Computed values

- Si5P, sheet: HSE calculated bandgap energy 0.0 eV
- ordered Cd$_{0.25}$Hg$_{0.25}$Zn$_{0.5}$S (space group No. 39): HSE mass density 5.240 g/cm^3, ⟨d$_{NN}$⟩ 2.400 Å, a 8.045 Å, cell parameter along the b axis 8.005 Å, lattice constant c 11.26 Å
- carbon diselenide (CSe$_{2}$) (space group No. 136): HSE06+D3 (remark: doubtful: it relaxed to a cell whose proportions differ from the given one's by over 8%) calculated bandgap energy 3.3 eV
- MnCu$_{4}$Zn$_{5}$ (space group No. 123): GGA-PBEsol magnetization M 0.3 μB/atom
- TlScO2 (space group Ima2): r2SCANh calculated minimum vertical band gap 3.833 eV
- C4H12CuN2O4 (space group P21/c): optB86b-vdW+U (remark: doubtful) hole effective mass m$_{h}$* harmonically averaged over directions 5.944 m_0
- BaPbTiSe$_{4}$ (space group No. 11): DFT-LDA (remark: doubtful: it includes the strain energy of another functional's geometry) formation energy -1.2 eV/atom
- YAgSSe (space group P21): HSE calculated minimum vertical band gap 1.965 eV
- Pt8Al (space group I4/mmm), -2% uniaxial strain along [001]: vdW-DF-C09 N(E) within ~0.2 eV of E$_{F}$ 0.916 states/eV per atom, energy relative to the unstrained structure 2.532 meV atom⁻¹, applied uniaxial stress (σ > 0 for tension) -2.414 GPa
- SrHOCl (space group No. 186), +2.25% biaxial strain in the (11-20) plane, other dimensions held: mBJ (remark: doubtful) hole effective mass m$_{h}$* harmonically averaged over directions 8.486 m_0
- CaPb$_{2}$Zr$_{3}$O$_{9}$ (space group No. 65), at 4.5 GPa: HSE calculated bandgap energy 4.2 eV
- MnRuRhGa (space group No. 160): GGA-PBEsol V/N 13 A^3/atom
- rhombohedral sulphur, +2.25% biaxial strain in the (0001) plane, other dimensions held: HSE06+D3 calculated bandgap energy 3.4 eV [experiment: unstrained S (native sulfur, Fddd): band gap 2.6 eV (approximate)]
- CaGa$_{4}$O$_{7}$ (space group No. 15), +1% uniaxial strain along [010]: PET-OMAD-S+D3(BJ) (machine-learned potential) energy relative to the unstrained structure 0.454 meV atom⁻¹, applied uniaxial stress (σ > 0 for tension) 1.098 GPa
- ordered Mg$_{0.25}$Zn$_{0.75}$S$_{0.5}$Se$_{0.5}$ (space group No. 25), on the lattice of CdZn3S2Se2: GGA-PBEsol Voigt–Reuss–Hill shear modulus 26.24 GPa, Hill-averaged Young's modulus 68.75 GPa, Poisson's ratio (Hill) 0.310, longitudinal sound velocity v$_{l}$ (polycrystalline) 4.780 km s⁻¹, S-wave velocity of the polycrystalline material 2.509 km s⁻¹
- barium gallate (BaGa$_{2}$O$_{4}$) (space group No. 62): GW (G0W0@PBE) calculated bandgap energy 3.7 eV
- YScAl$_{2}$N$_{4}$ (space group No. 119): r²SCAN V/N 11 A^3/atom
- Mg2TlSbN4 (space group Pmn21): GGA-PBEsol effective mass of electrons 0.11 m_0
- ordered SrCd$_{0.5}$Zn$_{0.5}$OSe (space group No. 156): MACE-MPA-0 (machine-learned potential) bulk modulus 48 GPa
- CaZn$_{7}$O$_{8}$ (space group No. 156): rigid-ion Morse (force field) wavenumber of the lowest-lying optical phonon at the Brillouin zone centre (negative if imaginary) 89.19 cm-1
- WCo$_{2}$Zn (space group No. 123), -2.4% biaxial strain in the (001) plane, other dimensions held: r²SCAN N(E) within ~0.2 eV of E$_{F}$ 0.591 states/eV per atom, mean carrier speed at the Fermi energy 4.746 10⁵ m/s, energy relative to the unstrained structure 24.30 meV atom⁻¹, average in-plane stress (tensile positive) -14.38 GPa
- C$_{10}$HgMn$_{2}$O$_{10}$ (space group No. 2), at 3 GPa: r2SCAN+rVV10 (remark: doubtful) effective mass of electrons 2.24 m_0
- Hg2Zn3SSe4 (space group R3m): GGA-PBEsol formation energy -0.5 eV/atom
- Sr$_{3}$Mg$_{4}$La (space group No. 123): r²SCAN formation energy -0.1 eV/atom
- CoPd2 (space group Immm): r²SCAN V/N 14 A^3/atom
- Rb2Cu2TiS4 (space group P42/mcm): r²SCAN V/N 23 A^3/atom [experiment: volume 22.95 Å³/atom (153 K, diffraction)]
- Cd$_{2}$OSe (space group No. 129): TPSS N(E) within ~0.2 eV of E$_{F}$ 0.199 states/eV per atom
- ordered Ta$_{0.5}$Nb$_{0.5}$O$_{2}$ (space group No. 160): rVV10 N(E) within ~0.2 eV of E$_{F}$ 0.944 states/eV per atom
- ordered Nb$_{2}$In$_{0.5}$Al$_{0.5}$C (space group No. 187): PET-OMat-S (machine-learned potential) wavenumber of the lowest-lying optical phonon at the Brillouin zone centre (negative if imaginary) 75.73 cm-1
- C$_{14}$H$_{18}$Br$_{2}$At$_{2}$N$_{2}$ (space group No. 2): PET-MAD-S 1.6 (machine-learned potential) wavenumber of the lowest-lying optical phonon at the Brillouin zone centre (negative if imaginary) 23.80 cm-1
- Cu$_{2}$Cr$_{3}$NbS$_{8}$ (space group No. 166): GGA-PBEsol bulk modulus 98 GPa
- anatase (titania): BLYP effective mass of electrons 0.61 m_0 [experiment: electron mass 1 m_e (anatase, smallest effective mass, slightly oxygen-deficient)]